{"formula": "NaCl-type cadmium monosulfide", "case": "at 5 GPa", "experiment": "CdS (F-43m) at ambient pressure: volume = 24.81 Å³/atom (diffraction)", "xc": "HSE06", "volume [Å³ per atom]": 19.3}